Calculated properties

According to DD-RSH-CAM, YAsO₄ in P6₂22 has a calculated band gap of 9.01 eV.
According to PBEsol+D3(BJ), CdCl2 in R-3m has a calculated band gap of 3.37 eV. As measured, it has a band gap of 6.4 eV (single crystal, near-normal-incidence reflectance).